DFT results

formula, symmetry, case, method, remark, result, expt.
NaOH, R3m, -, PBEsol, -, average volume per atom 10.0 Å³/atom, NaOH (P21/m): volume = 10.98 Å³/atom (diffraction)
Co3Ir3Mo2, P-6m2, -, PET-OMat-S (machine-learned potential), -, average volume per atom 13.3 Å³/atom, -
Hg3PbTe4, P-43m, -, r2SCAN, without LO-TO splitting, highest Γ-point phonon frequency 118 1/cm, -
Ag3PO4, P-43n, -, r2SCAN, -, average volume per atom 13.6 Å³/atom, volume = 13.68 Å³/atom (diffraction)
HfZrSe2Te2, P2/m, under uniaxial strain of +3% in the [100] direction, r²SCAN+rVV10+SOC, -, calculated electronic band gap 0.00 eV, -
Ni3CoSe4, P-43m, "(110) in-plane biaxial strain of -1.5%, no out-of-plane cell relaxation", PBEsol, -, mean nearest-neighbour distance 2.281 angstrom; d_min(Se–first shell) 2.271 angstrom; distance from selenium to the furthest atom in its first coordination sphere 2.344 angstrom, -
Ge3Si4C3, R3m, under 4.5 GPa pressure, GFN1-xTB (tight binding), -, electronic density of states near the Fermi level (within about 0.2 eV) 0.130 states/eV per atom, -
PbGeP2, I-42d, -, WC, doubtful: it includes the strain energy of another functional's geometry, formation energy from the elements 0.12 eV atom⁻¹, -